Calculations on HfRuN2 [P-6m2] with PET-MAD-S 1.6 (machine-learned potential) yield a volume of 10.7 Å³/atom.
With r2SCAN, we obtain for In2GaYN4 [Pm] (+2% uniaxial deformation along [001]) an effective mass of electrons of 0.13 m_0.
With PBE, we obtain for Mn5FeSn2 [Amm2] ((010) biaxial strain, ε = -1.2%) a maximum first-shell bond length around iron of 2.965 Å and a strain perpendicular to the (010) plane of 0.978 %.
Calculations on Ni3AgN [Pm-3m] with LDA yield an electronic density of states near the Fermi level (within about 0.4 eV) of 0.915 states/eV per atom.
With PET-OMat-S (machine-learned potential), we obtain for Cu6InBi [Pmm2] (remark: without LO-TO splitting) a maximum zone-center phonon frequency (no LO-TO splitting) of 211 cm-1.
With GW (G0W0 from PBE), we obtain for BeO (beryllia) [F-43m] a calculated smallest direct gap of 10.33 eV. In experiments on BeO (wurtzite, P63mc), the band gap is 10.6 eV.
With LDA, we obtain for wurtzite aluminum antimonide ((0001) biaxial strain, ε = -0.75%) a calculated energy band gap of 1.02 eV. Experimentally, unstrained AlSb (sphalerite, F-43m) has a band gap of 1.6 eV (298 K).
Calculations on Cs3CoF6 [Fm-3m] with PBE (remark: not the ground state) yield a maximum local spin moment of 3.003 μ_B.
Calculations on CoMo [Pm-3m] with PBE yield a net magnetic moment μ of 0.98 Bohr magnetons per atom.
Calculations on Sm3InN [Pm-3m] (+1.5% uniaxial strain along [001]) with PBE yield a calculated energy band gap of 0.00 eV.
With B3LYP, we obtain for ZrSiO4 [F-43m] a calculated smallest direct gap of 6.672 eV.
With LDA, we obtain for BC2N [Pmm2] a calculated energy band gap of 1.62 eV. Experiment gives BC2N (phase not stated) a band gap of 2.0 eV.
With PBE, we obtain for PdZnAl [F-43m] a volume of 17.5 Å³/atom.
With PET-OMat-S (machine-learned potential), we obtain for ordered PtNiGe0.5Si1.5 [Pm] (+1.5% uniaxial deformation along [010]) a ΔE vs. the undeformed cell of 0.645 meV per atom and an axial stress under uniaxial loading (tensile positive) of 1.118 GPa.
With SCAN, we obtain for wurtzite ZnS [P63mc] (-1.5% biaxial strain in the (0001) plane) a calculated energy band gap of 2.78 eV. Experimentally, unstrained ZnS (2H, P63mc) has a band gap of 3.91 eV (2 K, gap at Gamma).
With revPBE, we obtain for B20 CoSi [P213] a formation energy of -0.54 eV atom⁻¹. As measured, it has a formation enthalpy of -100.4 kJ/mol (298 K).
Calculations on ordered AlP0.25As0.75 [Pmm2] ((001) biaxial strain, ε = -2.4%) with PBEsol+D3(BJ) yield a volume of 21.2 Å³/atom.
With PET-MAD-S 1.6 (machine-learned potential), we obtain for Pb3Si [R3m] an elastic stiffness coefficient c44 of 13.17 GPa, a Poisson's ratio from the Hill-averaged bulk and shear moduli of 0.343, a polycrystalline longitudinal elastic wave velocity vl of 2.733 km/s, a transverse wave speed cT in a polycrystalline solid of 1.336 km/s and a Debye temperature ΘD from the average sound velocity of 135.6 K.
With PBE, we obtain for rock salt strontium sulphide an effective mass of electrons of 0.42 m_0.
With PBE, we obtain for Pt2Cu2Al [I4/mmm] a formation energy of -0.53 eV atom⁻¹.
With PBEsol, we obtain for tetragonal PTO (remark: without LO-TO splitting) a maximum zone-center phonon frequency (no LO-TO splitting) of 653 cm-1. Experimentally, it has a highest zone-centre phonon of 794 cm⁻¹ (tetragonal, single crystal, A1(LO3) mode, Raman).
With PBE, we obtain for ordered ZnS0.5Se0.5 [P3m1] a formation energy of -0.79 eV atom⁻¹.
Calculations on ZrReS2Te2 [P-6m2] with r²SCAN+D3(BJ) yield an electronic density of states near the Fermi level (within about 0.2 eV) of 0.903 states/eV per atom.
Calculations on V4Fe2O9F3 [P1] with PBE+U yield a formation energy of -2.40 eV atom⁻¹.
With PBEsol, we obtain for a sheet of Ga2Se2Te (on the lattice of Sb2Se2Te) (remark: doubtful) an electronic density of states near the Fermi level (within about 0.2 eV) of 0.525 states/eV per atom.
Calculations on KF (potassium fluoride) [Fm-3m] (-2% uniaxial deformation along [001]) with PBE+D3(BJ) yield a volume of 18.9 Å³/atom. Experimentally, unstrained KF (Fm-3m) has a volume of 19.11 Å³/atom (diffraction).
Calculations on marcasite-type osmium diantimonide (+2% uniaxial deformation along [100]) with GLLB-SC yield a calculated smallest direct gap of 0.823 eV.
With PBEsol, we obtain for Zn3InGaO6 [R3m] a hole effective mass (harmonic mean over directions) of 0.929 m_0.
Calculations on HfTa2Nb2N5 [I4mm] ((001) biaxial strain, ε = -0.75%) with PBE (remark: doubtful) yield an electronic density of states near the Fermi level (within about 0.2 eV) of 0.347 states/eV per atom and a ΔE vs. the undeformed cell of 2.978 meV per atom.
With PBEsol, we obtain for ordered Ge0.25Si0.75O2 [C2/m] a hole effective mass (harmonic mean over directions) of 1.260 m_0.
With HSE06@PBE, we obtain for ordered Mg0.125Cd0.25Zn0.625Te [P3m1] a calculated smallest direct gap of 1.626 eV.
Calculations on ordered Ga0.5Al0.5N [P3m1] (P3m1 ordering, 50% unlike pairs) with PBE yield a volume of 11.2 Å³/atom.